Task: estimate the PBEsol result for the cesium indium chloride CsInCl$_{4}$ [R$\bar{3}$m, #166].
Answer: crystallographic density D$_{x}$ 3.650 g/cm³, mean nearest-neighbour (NN) spacing 2.735 Å, a-axis lattice constant 4.992 Å, unit cell dimension c 24.64 Å and mean bond length between the In site and its 8 nearest neighbours 2.789 Å

Task: estimate the PBEsol result for CoRu [P2/m].
Answer: crystallographic density D$_{x}$ 11.30 g/cm³, mean nearest-neighbour (NN) spacing 2.517 Å, a-axis lattice constant 4.385 Å, b lattice parameter 2.569 Å, unit cell dimension c 8.473 Å and angle between the a and c axes of the conventional cell 99.92 degrees

Task: estimate the PBE result for ordered Hf$_{0.75}$Ti$_{0.25}$Se$_{2}$ [Pmm2, #25].
Answer: crystallographic density D$_{x}$ 5.628 g/cm³, mean nearest-neighbour (NN) spacing 2.567 Å, a-axis lattice constant 3.727 Å, b lattice parameter 10.53 Å, unit cell dimension c 9.137 Å and mean bond length between the Se site and its 2 nearest neighbours 2.604 Å

Task: estimate the PBEsol result for Al2 C1 Hf1 N2 [I4/mmm, #139].
Answer: crystallographic density D$_{x}$ 7.506 g/cm³, mean nearest-neighbour (NN) spacing 1.992 Å, a-axis lattice constant 3.117 Å, unit cell dimension c 12.41 Å and mean bond length between the Al site and its 6 nearest neighbours 2.141 Å

Task: estimate the PBEsol result for hcp Cu [P63/mmc].
Answer: crystallographic density D$_{x}$ 9.203 g/cm³, mean nearest-neighbour (NN) spacing 2.531 Å, a-axis lattice constant 2.531 Å, unit cell dimension c 4.132 Å and mean bond length between the Cu site and its 12 nearest neighbours 2.531 Å
Experiment gives Cu (fcc, Fm-3m) a density of 8.9 g/cm³.

Task: estimate the PBE result for A15 V$_{3}$Ir [Pm$\bar{3}$n, #223].
Answer: crystallographic density D$_{x}$ 10.48 g/cm³, mean nearest-neighbour (NN) spacing 2.462 Å, a-axis lattice constant 4.782 Å and mean bond length between the V site and its 14 nearest neighbours 2.779 Å
As measured, it has a = 4.786 Å (diffraction).

Task: estimate the r2SCAN result for Bi1 Ge1 Sc1 Te4 [Cccm, #66].
Answer: crystallographic density D$_{x}$ 6.289 g/cm³, mean nearest-neighbour (NN) spacing 2.958 Å, a-axis lattice constant 8.547 Å, b lattice parameter 12.09 Å and unit cell dimension c 8.556 Å

Task: estimate the PBEsol result for TiPd$_{2}$Cd intermetallic [P4/mmm, #123].
Answer: crystallographic density D$_{x}$ 9.617 g/cm³, mean nearest-neighbour (NN) spacing 2.705 Å, a-axis lattice constant 3.131 Å, unit cell dimension c 6.572 Å and mean bond length between the Cd site and its 10 nearest neighbours 2.926 Å

Task: estimate the PBE result for the barium titanium hafnium oxide BaTi$_{2}$HfO$_{6}$ [P4/mmm, #123].
Answer: crystallographic density D$_{x}$ 6.951 g/cm³, mean nearest-neighbour (NN) spacing 2.088 Å, a-axis lattice constant 3.956 Å, unit cell dimension c 7.746 Å and mean bond length between the Ba site and its 12 nearest neighbours 2.930 Å

Q: What does r2SCAN give for ThRu2 [Fd-3m] (-1% biaxial strain in the (001) plane)?
A: The crystallographic density D$_{x}$ is 12.97 g/cm³, the mean nearest-neighbour (NN) spacing is 2.829 Å, the min. Th–1NN distance is 3.142 Å, the distance from Th to its farthest first-shell neighbor is 3.306 Å and the ε$_{⊥}$ (normal to the (001) plane) is 1.964 %.

Task: estimate the PBEsol result for the iron germanide Fe$_{3}$Ge [Pm$\bar{3}$m, #221].
Answer: crystallographic density D$_{x}$ 8.569 g/cm³, mean nearest-neighbour (NN) spacing 2.543 Å, a-axis lattice constant 3.597 Å and mean bond length between the Ge site and its 12 nearest neighbours 2.543 Å
In experiments on it, a = 3.66 Å (cubic L1_2 (ε1)).

Q: What does PBE give for copper antimony ditelluride [R3m, #160]?
A: The crystallographic density D$_{x}$ is 5.600 g/cm³, the mean nearest-neighbour (NN) spacing is 2.713 Å and the avg. 1NN shell distance (Te site) is 2.605 Å.

Q: What does r2SCAN give for Mg3Cu3S5Se [P3m1]?
A: The crystallographic density D$_{x}$ is 3.394 g/cm³, the mean nearest-neighbour (NN) spacing is 2.325 Å, the a-axis lattice constant is 3.850 Å, the unit cell dimension c is 19.16 Å and the mean bond length between the Cu site and its 4 nearest neighbours is 2.321 Å.

Task: estimate the PBEsol result for barium iron tantalate [P4/mmm, #123] (remark: not the ground state).
Answer: crystallographic density D$_{x}$ 7.690 g/cm³, mean nearest-neighbour (NN) spacing 2.132 Å, a-axis lattice constant 3.980 Å, unit cell dimension c 8.279 Å and mean bond length between the Fe site and its 6 nearest neighbours 2.051 Å

Task: estimate the PBE result for the zirconium tantalum silicide ZrTaSi$_{2}$ [R$\bar{3}$m, #166].
Answer: crystallographic density D$_{x}$ 7.457 g/cm³, mean nearest-neighbour (NN) spacing 2.611 Å, a-axis lattice constant 3.729 Å, unit cell dimension c 18.22 Å and mean bond length between the Zr site and its 6 nearest neighbours 2.683 Å

Task: estimate the PBE+D3(BJ) result for Zn3Bi2S2Cl8 [C2/m].
Answer: crystallographic density D$_{x}$ 4.490 g/cm³, mean nearest-neighbour (NN) spacing 2.551 Å, a-axis lattice constant 12.40 Å, b lattice parameter 7.219 Å, unit cell dimension c 8.992 Å and angle between the a and c axes of the conventional cell 117.9 degrees